First-principles data

Within r2SCAN+D3(BJ)-ATM, barium indate (C2/m) is found to have a formation energy of -2.29 eV per atom.

Within DFT-PBEsol, magnesium cyanamide (R-3m) (+2% biaxial strain parallel to (0001)) is found to have a lowest optical phonon at the zone centre (negative if imaginary) of 247.5 cm⁻¹, a mean electronic relative permittivity of 3.362, a long-wavelength refractive index (mean over directions) of 1.833 and a birefringence (extraordinary less ordinary index) of 0.546.

Sc<sub>2</sub>CuAgSe<sub>4</sub> (Cm) (under an applied pressure of 6 GPa) was studied in DFT-PBEsol (remark: doubtful), where its static dielectric constant equals 20.6.

Within DFT-r2SCAN, Sr<sub>2</sub>HgGe (Fm-3m) is found to have a lattice constant a of 7.806 Å, a density of 6.262 g/cm³ and a mean distance to the nearest neighbour of 3.380 Å.

Within BEEF-vdW, CaGa<sub>2</sub>Al<sub>2</sub> (P4/nmm) is found to have a formation energy of -0.29 eV per atom.

When TiAg (P4/mmm) is measured, the volume is 17.17 Å³/atom (diffraction). B11 TiAg was studied in PET-OMat-S (machine-learned potential), where its volume equals 17.5 Å³ per atom.

Within DFT-HSE06, Nb<sub>2</sub>IrPt<sub>5</sub> (I4/mmm) (-2% [100] uniaxial strain) is found to have a density of states within about 0.2 eV of the Fermi level of 0.682 states/eV per atom, an energy relative to the unstrained cell of 6.710 meV/atom and a uniaxial stress, positive in tension of -7.570 GPa.

TiNbAlC (P-3m1) was studied in DFT-r2SCAN, where its formation energy equals -0.73 eV per atom.

CrPdNi<sub>4</sub> (F-43m) was studied in DFT-PBEsol (remark: not the ground state; without LO-TO splitting), where its highest zone-center phonon frequency equals 441 cm⁻¹.

Within WC, KLi<sub>2</sub>VSe<sub>4</sub> (I-42m) is found to have a hole mass (harmonic mean over directions) of 0.641 m_e.

Experiment gives SiO2 (amorphous, vitreous silica) a bulk modulus of 37.4 GPa (298 K). SiO2 (I41/amd) was studied in DFT-r2SCAN, where its bulk modulus equals 253 GPa.

Ge4PbC3 (P3m1) (on the lattice of Ge4SnC3) was studied in DFT-PBEsol (remark: doubtful), where its density of states within about 0.2 eV of the Fermi level equals 0.218 states/eV per atom.

Within HISS+SOC, ordered Ba0.5Sr0.5SeO4 (R-3) is found to have an elastic Debye temperature of 272.5 K.

layered antiperovskite Li<sub>7</sub>O<sub>2</sub>Br<sub>3</sub> was studied in DD-r2SCANH, where its calculated smallest direct gap equals 7.717 eV.

Experimentally, TiO2 (Pbcn) has an optical gap of 3.18 eV (nanostructure, roughly, taken as an indirect gap, at an unstated temperature, by EELS and diffuse reflectance, on a nanocrystalline powder). Within DD-RSH-CAM, TiO2-II (Pbcn) is found to have a calculated band gap of 5.09 eV.

CaPbHf<sub>2</sub>O<sub>6</sub> (Imm2) ((100) in-plane biaxial strain of +3%, no out-of-plane cell relaxation) was studied in HSE06+BSE, where its refractive index at 589 nm with excitons equals 2.403.

MgTa<sub>3</sub>B<sub>8</sub> (P6/mmm) was studied in DFT-r2SCAN, where its density of states within about 0.4 eV of the Fermi level equals 0.235 states/eV per atom.

Within DFT-r2SCAN, Sr<sub>2</sub>CaB<sub>2</sub>O<sub>6</sub> (C2/m) is found to have a calculated band gap of 4.59 eV.

Within DFT-PBEsol, Hf<sub>2</sub>TiMnAl<sub>3</sub> (P6mm) is found to have a bulk modulus of 112 GPa.

Within RPA@r2SCAN, PdPtIn<sub>2</sub> (Fm-3m) is found to have a formation energy of -0.57 eV per atom.

Within DFT-r2SCAN, MoRu<sub>3</sub>Si<sub>4</sub> (R3) is found to have a volume of 13.3 Å³ per atom.

Within DFT-PBEsol, TiRu<sub>7</sub> (Fm-3m) (remark: without LO-TO splitting) is found to have a highest zone-center phonon frequency of 229 cm⁻¹.

Mg4TaNbN6 (Cm) (+1.6% biaxial strain in the (100) plane) was studied in PET-OMAD-S (machine-learned potential), where its volume equals 13.4 Å³ per atom.

ZnPt5 (C2/m) was studied in DFT-r2SCAN, where its calculated band gap equals 0.00 eV.